thortveitite-type Mn₂As₂O₇, ferromagnetic order by GGA-PBEsol → volume 12.7 Å³ per atom; vs observed: Mn2As2O7 (C2/m): volume = 12.57 Å³/atom (295 K, diffraction)
ZnCd₃MgS₃Se₂ [P1], ordered P1 structure with 47% unlike-atom pairs by r²SCAN → volume 24.8 Å³ per atom
SrCa₃Pt₂Pd intermetallic [R3m], ordered R3m structure with 50% unlike-atom pairs by PET-OMat-S (machine-learned potential) → volume 25.6 Å³ per atom
Pt₇Ni₅ intermetallic [Pmm2], -1% (010) biaxial strain by MEAM (force field) → volume 13.3 Å³ per atom